Calculated properties

With PET-OMat-S (machine-learned potential), we obtain for Co5 Cu1 (P2/m) (+1.5% biaxial strain parallel to (010)) a volume of 11.2 Å³ per atom. With N12, we obtain for Ga3 In1 P2 Sb2 (Cmm2) (-1.5% [100] uniaxial strain) a volume of 25.1 Å³ per atom. In experiments on ZrN (Fm-3m), the volume is 11.99 Å³/atom (diffraction). Calculations on rock salt zirconium nitride with PET-OMat-S (machine-learned potential) yield a volume of 12.1 Å³ per atom. With PET-OMAD-S (machine-learned potential), we obtain for Ag2 Ge1 Hg1 Se2 Te2 (P1) a volume of 27.9 Å³ per atom. With PET-OMat-S (machine-learned potential), we obtain for B1 Cu1 Rh2 Sc1 (P4/mmm) a volume of 13.7 Å³ per atom. Measurements on C (Fd-3m) find a volume of 5.67 Å³/atom (303 K, diffraction). With HSE06, we obtain for C (Fd-3m) a volume of 5.6 Å³ per atom. Calculations on Ge1 S2 Sr1 (P4/mmm) with r2SCAN yield a volume of 24.1 Å³ per atom. In the lab, Si (Fd-3m) shows a volume of 20.02 Å³/atom (300 K, diffraction). With vdW-DF-cx, we obtain for simple hexagonal silicon (starting from the P6/mmm structure) a volume of 15.3 Å³ per atom. Calculations on As1 Ga3 In1 Sb3 (R3m) with PET-OMAD-S (machine-learned potential) yield a volume of 28.4 Å³ per atom. With HSE06, we obtain for In6 O8 Ta1 V1 (Pmm2) (-0.8% biaxial strain parallel to (001)) a volume of 19.8 Å³ per atom. Calculations on Sc2TiLaO6 (R3) with MACE-MPA-0 (machine-learned potential) yield a volume of 12.7 Å³ per atom. Experimentally, Ir1 Pb1 (P63/mmc) has a volume of 19.21 Å³/atom (diffraction). Calculations on Ir1 Pb1 (P6_3/mmc) with r²SCAN+rVV10 yield a volume of 20.9 Å³ per atom.